SrPo (Fm-3m) was studied in HSE06 with spin-orbit coupling where it matters, at 300 K, where its density-of-states mass of the holes in HSE06 equals 0.53 mₑ.

CuNi₄Zn₃ (I4/mmm, tetragonal) was studied in r²SCAN, where its shear modulus equals 58 GPa and its Young's modulus equals 156 GPa.

Within r²SCAN, GaO₄Sr₂(110) (I4/mmm, tetragonal) is found to have a surface energy of 0.7 J/m2.

LaCuOSe (P4/nmm) was studied in HSE06, where its calculated least direct gap equals 2.71 eV and its calculated band gap with spin-orbit coupling equals 2.62 eV. Experimentally, it has a band gap of 2.8 eV (powder, diffuse reflectance absorption edge) and a band gap of 2.8 eV (direct).

Within r2SCAN+U, nickel stannate (NiSnO₃) (R3̄, rhombohedral) is found to have a density of 6.71 g/cm³ and an energy above competing phases of 52 meV/atom.

AgCaGe (P6̄2m, hexagonal) was studied in r²SCAN, where its volume equals 21 Å³/atom.

Within r²SCAN, silver iron sulfide (AgFeS₂) (I4̄2d, tetragonal) is found to have a largest atomic moment of 3.39 μB, a magnetisation of 0.00 T and a lead of parallel spins over the best other order of -484 meV per magnetic atom.

O substituting for N in Al₇N₈Y (Cm, monoclinic) was studied in the study of a defect (r2SCAN, against HSE06's band edges, with one trapped carrier's self-interaction removed), where its defect's formation energy in mid-gap, under the growth that favours it equals -0.11 eV.

FeNbTe₃ (P2₁/m, monoclinic) was studied in r2SCAN+rVV10, where its exfoliation energy equals 21.1 meV/Å².

Within r²SCAN, inverse spinel magnesium gallate(001) (Imma, orthorhombic) is found to have an ionization potential of 8.1 eV.

Within HSE06, as a correction to r2SCAN+rVV10, Cu₂MgS₂Se₂Si(100) (C2, monoclinic) is found to have an ionisation energy by HSE06 at the most stable face of 5.53 eV and an electron affinity by HSE06 of 2.99 eV.

Pd₈Pu(211) (I4/mmm, tetragonal) was studied in r²SCAN, where its work function equals 4.3 eV.